DFT results

- orthorhombic AgPtSbS3 (P2_12_12_1): at 0 K, r²SCAN+rVV10 largest linear electro-optic coefficient at constant strain 1.04 pm/V, max. n³r^S 43.3 pm/V, maximum clamped electro-optic figure of merit n³r/ε (ε along the field) 1.98 pm/V
- orthorhombic LaPd2Te2 (Pnma): DFT (r2SCAN) bulk elastic modulus 78 GPa
- cristobalite-type boron orthophosphate (I-4), gap: HSE06, wavelength: 589, thickness: 500: r²SCAN with independent particles and HSE06's gap polarization-dependent absorption edge shift 0.01 eV, absorption coefficient at 589 nm 0.00 per μm, maximum theoretical power conversion efficiency (PCE) of a solar absorber layer 500 nm thick 0.0 %, high-frequency dielectric constant ε∞ in the independent-particle approximation 2.51, Abbe no. 104.5; vs observed: electronic permittivity = 2.7 (tetragonal I-4, single crystal, in the basal plane, 300 K, FTIR reflectivity)
- (100)-oriented orthorhombic perovskite scandium chromite surface: r²SCAN+U surface energy σ 1.91 J m-2